With PBEsol, we obtain for hexagonal Cu3PAs in P-6m2 (under 2 GPa) a volume of 16.5 Å³/atom.

Calculations on rhombohedral Li2SbVO6 in R-3 with PET-MAD-S 1.6 (machine-learned potential) yield a shear modulus (Hill average) of 106.0 GPa, a Young's modulus (Hill average) of 261.5 GPa, an elastic constant C11 of 294.6 GPa, an elastic constant C12 of 61.88 GPa, an elastic constant C13 of 116.1 GPa and an elastic constant C33 of 300.5 GPa.

With MACE-MPA-0 (machine-learned potential), we obtain for orthorhombic TiWO5 in Pmn21 a lowest optical phonon at the zone centre (negative if imaginary) of 35.91 cm⁻¹.

With HSE06@PBE, we obtain for rhombohedral RbAuC2N2 in R-3 a computed smallest direct gap of 4.250 eV.

With PBE, we obtain for monoclinic ZrGe2SiO8 in C2 (remark: doubtful) a hole mass (harmonic mean over directions) of 4.493 m_e.

With MACE-MPA-0 (machine-learned potential), we obtain for tetragonal HfCoNiSi2 in I-4m2 an energy relative to the Cccm order of 5.259 meV/atom.

Calculations on hexagonal Ca3Fe2AlSi3 in P63/mmc with PBE yield a magnetic moment of 0.00 μB/atom.

With r2SCAN+D3(BJ), we obtain for monoclinic TaMo2ReS8 in P2/m (under 1.5 GPa) a longest distance from S to its first shell of neighbours of 2.438 Å and a change in volume of -2.911 %.

Experimentally, BiBO3 (P21/c) at ambient pressure has a volume of 13.07 Å³/atom (diffraction). Calculations on BiBO3 in Pnma (at 3 GPa) with PBE+U yield a volume of 12.0 Å³/atom.

Calculations on orthorhombic TiAl2 in Cmmm (-3.6% (001) biaxial strain) with r2SCAN yield a density of states within about 0.2 eV of the Fermi level of 0.360 states/eV per atom, an energy relative to the unstrained cell of 32.72 meV/atom and a mean in-plane stress, positive in tension of -9.824 GPa.

With r2SCAN, we obtain for MgCu3O4 in Amm2 a magnetic moment of 0.36 μB/atom.

Calculations on CaMnSe2 in I41/amd with PBE yield an electron effective mass of 0.64 m_e.